Calculated properties

PBEsol gives MoWCoNi2Si4 (space group C2) (at a pressure of 8 GPa) a density of states within about 0.4 eV of the Fermi level of 0.498 states/eV per atom. r2SCAN gives Mn4AuSn5 (space group P4/mmm) a net magnetic moment of 1.32 μB/atom. HSE06 predicts that HfMnO4 (space group P21/c) has a calculated smallest direct gap of 2.374 eV and a largest spin moment on one atom of 2.939 μB. In the lab, unstrained Ni2SiO4 (Fd-3m) shows a volume of 9.30 Å³/atom (296 K, diffraction). rigid-ion Morse (force field) predicts that Ni2SiO4 (space group Fd-3m) ((001) plane strained biaxially by +2%) has a volume of 9.7 Å³/atom. MACE-MPA-0 (machine-learned potential) gives Ti3VC4 (space group Cmmm) a bulk modulus of 294 GPa. In the lab, Zn3N2 (cubic, Ia-3) shows a density of 6.4 g/cm³ (X-ray). r2SCAN predicts that Zn3N2 (space group Fmmm) has a lattice constant a of 4.367 Å, a lattice constant b of 4.375 Å, a lattice constant c of 12.22 Å, a density of 6.379 g/cm³, a mean distance to the nearest neighbour of 1.962 Å and a shortest distance from Zn to its first shell of neighbours of 1.840 Å. In experiments on Sr (fcc, Fm-3m), the bulk modulus is 11.61 GPa (298 K, annealed). PET-OMat-S (machine-learned potential) predicts that Sr (space group Im-3m) has a bulk modulus of 11 GPa. SOGGA predicts that Ca2Ni3CuGaSi (space group P3m1) has a density of states within about 0.2 eV of the Fermi level of 0.515 states/eV per atom. As measured, Ag (P63/mmc) has c = 10.11 Å (4H). r2SCAN predicts that 4H-Ag (remark: doubtful: the k-mesh, or the interpolation on it, may be too coarse) has a lattice constant c of 9.572 Å, a mean distance to the nearest neighbour of 2.891 Å, a shortest distance from Ag to its first shell of neighbours of 2.891 Å and a longest distance from Ag to its first shell of neighbours of 2.918 Å. HSE06 gives SrO2 (space group I4/mmm) (at 6 GPa) a mean electron effective mass of 0.57 m_e. PET-OMat-S (machine-learned potential) gives Al2Co3 (space group R-3m) a lowest optical phonon at the zone centre (negative if imaginary) of 184.7 cm⁻¹. r2SCAN predicts that orthorhombic V2O5 (space group Pmmn) has a mean electron effective mass of 2.75 m_e.